Calculated properties

* Ga5As3S3 (space group Pmm2): r2SCAN rms atomic displacement of gallium per Cartesian direction at 298 K 0.098 angstrom, rms atomic displacement of arsenic per Cartesian direction at 298 K 0.089 angstrom, rms atomic displacement of sulfur per Cartesian direction at 298 K 0.106 angstrom
* low quartz (SiO2), (Al_Si–C_O) defect complex: r2SCAN pair binding energy for (Al_Si-C_O)^{2-} from Al_Si^{-} + C_O^{-} (energy released on pairing) -1.39 eV
* I41md NbP(001) on I4/mmm Sr2ZnN2(001): r2SCAN+rVV10 (remark: this method failed a lab check: work of separation) work of separation W_sep 0.85 J/m^2
* Cr4AlB6 (space group Cmmm), neutral Al vacancy, Al-rich: r2SCAN (remark: ends as Cr on Al's site, 4.2 Å from a vacancy of Cr) change in net magnetisation -1.9 μB
* ThOTe (space group P4/nmm), on the r2SCAN structure: G₀W₀@r2SCAN, plus r2SCAN's shift by spin-orbit coupling (remark: it relaxed far from the starting structure) computed smallest valence-to-conduction band separation at the same k-point 1.49 eV [experimental value: optical gap = 1.45 eV (at an unstated temperature, by optical absorption, on a single crystal)]
* cristobalite-type PON (space group I212121): r2SCAN rms atomic displacement of phosphorus per Cartesian direction at 298 K 0.063 angstrom, rms atomic displacement of oxygen per Cartesian direction at 298 K 0.081 angstrom, rms atomic displacement of nitrogen per Cartesian direction at 298 K 0.084 angstrom
* CoMgLa (space group P-62m): r2SCAN ΘCW 31 K
* rhombohedral perovskite AlLaO3, (Mg_Al–Si_Al) defect complex: PBE0 (remark: a level of Mg_Al–Si_Al may be missing) pair binding energy for (Mg_Al-Si_Al)^{2+} from Mg_Al^{+} + Si_Al^{+} (energy released on pairing) 0.10 eV, pair binding energy for (Mg_Al-Si_Al)^{+} from Mg_Al^{0} + Si_Al^{+} (energy released on pairing) 0.19 eV, pair binding energy for (Mg_Al-Si_Al)^{0} from Mg_Al^{-} + Si_Al^{+} (energy released on pairing) 0.29 eV
* baddeleyite (ZrO2), Gd_Zr defect: r2SCAN with HSE06 band edges number of unpaired electrons outside 4f shells in charge state 0 1, number of unpaired electrons outside 4f shells in charge state -1 0.00
* wolframite-type TaScO4 (space group P2/c), Cl_O defect, site 4g at 0.24 0.12 0.59, in the growth that favours it most: r2SCAN with HSE06 band edges (remark: further charges may be stable) formation energy with the Fermi level at midgap 0.73 eV
* Co3Ge2 (space group R-3m), neutral V_Ge defect, site 6c at 0 0 0.12, Ge-rich: r2SCAN unrelaxed defect formation energy 2.81 eV
* Au2AgIrBa6 (space group R3), 193Ir Mössbauer spectrum: r2SCAN ΔEQ(Ir) -0.09 mm/s, principal component of the electric field gradient at the iridium site -0.58 ×10²¹ V/m², electric field gradient asymmetry η at the iridium nucleus 0.00
* Ru4TiBa10O20 (space group Fmm2): r2SCAN u_rms(Ru) along a at 298 K 0.053 angstrom, rms displacement u_rms of Ru along [010] at T = 298 K 0.061 angstrom, 298 K rms displacement ⟨u_c²⟩^(1/2) of ruthenium atoms 0.053 angstrom, u_rms(O) along a at 298 K 0.088 angstrom, rms displacement u_rms of O along [010] at T = 298 K 0.090 angstrom, 298 K rms displacement ⟨u_c²⟩^(1/2) of oxygen atoms 0.088 angstrom
* Mn3Ti2Ge (space group P63/mmc): r2SCAN ΘCW -377 K
* AcMnPtO6 (space group P312): r2SCAN spin-wave exchange stiffness D 479 meV Å², A_exch 3.2 pJ/m
* YBO2Te (space group Cmc21), at 300 K: r2SCAN lattice thermal conductivity κL 6.6 W/(m·K), lattice thermal conductivity κ_pure of isotopically pure material 6.7 W/(m·K), lattice thermal conductivity including grain-boundary scattering (100 nm grains) 4.8 W/(m·K), thermal diffusivity α (lattice only) 4.8 mm²/s, mode-heat-capacity-weighted average anharmonic linewidth as a percentage of frequency 1.5